First-principles data

Compound; Symmetry; Case; Theory; Remark; Volume [Å³ per atom]; experiment
PdCoB2; I-4m2; -; DFT-LDA; -; 9; -
CuAu-ordered Ga2AsP; -; -3% biaxial strain in the (001) plane; PBE+D3(BJ); -; 21; -
SnSi7C8; R3m; -0.5% uniaxial strain along [0001]; PET-OMAD-S+D3(BJ) (machine-learned potential); -; 11; -
Si3P4; P63/m; at 3 GPa; RPBE; -; 21; -
polar orthorhombic HfO2; Pca21; at 5 GPa; DFT (PBEsol); -; 11; HfO2 (P21/c) at ambient pressure: volume = 11.53 Å³/atom (diffraction)
Al2SeS; Pmn21; -0.8% uniaxial strain along [100]; DFT-LDA; doubtful: it relaxed to a cell whose proportions differ from the given one's by over 8%; 23; -
HfGeO4; P-4m2; -; revPBE; -; 11; HfGeO4 (I41/a): volume = 10.34 Å³/atom (diffraction)
wurtzite ZnTe; P63mc; -; MACE-MPA-0 (machine-learned potential); -; 30; volume = 27.59 Å³/atom (diffraction)
NbTiSiGe; Pmmm; -; PET-MAD-S 1.6 (machine-learned potential); -; 16; -
Hf3NbS8; P-4m2; -; SevenNet-l3i5 (machine-learned potential); -; 20; -
Cs2Tl2Br3Cl3; Fmm2; -; SevenNet-0 (machine-learned potential); -; 39; -
CsKCl2; R-3m; +0.5% biaxial strain in the (0001) plane; MS2; -; 37; -
ferroelectric LiNbO3; R3c; +0.8% biaxial strain in the (10-10) plane; DFT (PBEsol); -; 11; unstrained LiNbO3 (R3c): volume = 10.62 Å³/atom (diffraction)
BaAl2SnO6; R32; at 1.5 GPa; DFT (PBE); -; 11; -
MnNiS2; Imma; -; DFT-LDA; -; 13; -
TlInS3; R3m; -; vdW-DF; -; 26; -
ScZnInO4; R3m; -; DFT (PBEsol); -; 13; -
NiZnSn2; P-3m1; -1% biaxial strain in the (0001) plane; r2SCAN meta-GGA; -; 19; -
GaAlAsSb; R3m; -; PET-OMat-S (machine-learned potential); -; 27; -
TaNbFe4In2; R-3m; +1.2% biaxial strain in the (0001) plane; PET-OMAD-S (machine-learned potential); -; 14; -
BaPd2Sb2; P4/mmm; -1% biaxial strain in the (001) plane; DFT (PBEsol); -; 24; -
InGa2Al3Sb6; P31m; -2.4% uniaxial strain along [0001]; DFT (PBE); -; 30; -
BaFe2NbO6; R3; -; MACE-MPA-0 (machine-learned potential); -; 13; -
Cd3MgSe4; R-3m; -; r2SCAN meta-GGA; -; 22; -